DFT results

Within r2SCAN meta-GGA, NiPdCoFe (#47) is found to have a net spin moment of 1.5 μB/atom. In the lab, Fe0.25Co0.25Ni0.25Pd0.25 (alloy, Fm-3m) shows a saturation moment per atom of 1.478 μB (magnetization isotherm at 50 K).
NbWO4 (I-4m2) (+1.5% uniaxial strain along [100]) was studied in DFT-LDA, where its electronic DOS in a window of about ±0.2 eV centered on the Fermi energy equals 0.232 states/eV per atom, its strain energy per atom equals 5.454 meV/atom and its uniaxial stress (tension positive) equals 10.78 GPa.
Ti2CN (#47) was studied in DFT (PBE), where its cell volume per atom equals 10 Å^3/atom.
Within PBE+U, Ni4CaO7 (#15) is found to have a cell volume per atom of 13 Å^3/atom.
Within DFT (PBEsol), AuNi3 (#166) (+0.75% shear strain between [1-100] and [11-20]) is found to have a net spin moment of 0.4 μB/atom. Experimentally, unstrained Ni0.75Au0.25 (alloy, Fm-3m) has a saturation moment per atom of 0.32 μB (quenched solid solution, from saturation magnetisation extrapolated to 0 K).
Within PET-OMat-S (machine-learned potential), CoVSi (#62) is found to have a cell volume per atom of 12 Å^3/atom. In experiments on it, the volume is 12.23 Å³/atom (293 K, diffraction).
La2FeAlO6 (R-3) was studied in r2SCAN meta-GGA (remark: not the ground state), where its maximum atom-resolved spin moment equals 4.105 Bohr magnetons.
Within DFT (PBEsol), ordered Ge0.25Sn0.75O2 (#149) (remark: doubtful) is found to have a hole effective mass (harmonic mean over directions) of 5.502 mₑ.
Within DFT-LDA, NiPdCo (#156) is found to have an electronic DOS in a window of about ±0.2 eV centered on the Fermi energy of 1.298 states/eV per atom, an avg. Fermi velocity vF of 2.877 10⁵ m/s, a spin polarization near EF of -71.35 % and a maximum atom-resolved spin moment of 1.828 Bohr magnetons.
Within r2SCAN meta-GGA, TaScO4 (#119) is found to have a hole effective mass (harmonic mean over directions) of 1.808 mₑ.
ordered MgS0.8Se0.2 (#44) was studied in DFT-LDA, where its electron effective mass m* equals 0.22 mₑ.
Within MACE-MPA-0 (machine-learned potential), Cu3Sn (P63/mmc) (+3% uniaxial strain along [1-100], other dimensions held) is found to have a wavenumber of the lowest-lying optical phonon at the Brillouin zone centre (negative if imaginary) of 71.13 cm-1.
Al2MgN2F2 (#216) was studied in PW91 (remark: doubtful: it includes the strain energy of another functional's geometry), where its ΔEf equals -1.9 eV atom⁻¹.
Within DFT (PBEsol), ordered Cd0.5Zn0.5O (#160) is found to have a wavenumber of the lowest-lying optical phonon at the Brillouin zone centre (negative if imaginary) of 47.18 cm-1.
Within r2SCAN meta-GGA, ordered Ge0.375Si0.625 (#8) is found to have a calculated smallest direct gap of 0.768 eV.
Within PET-OMat-S (machine-learned potential), Ga3Au (#38) (+4.5% biaxial strain in the (001) plane) is found to have a cell volume per atom of 20 Å^3/atom.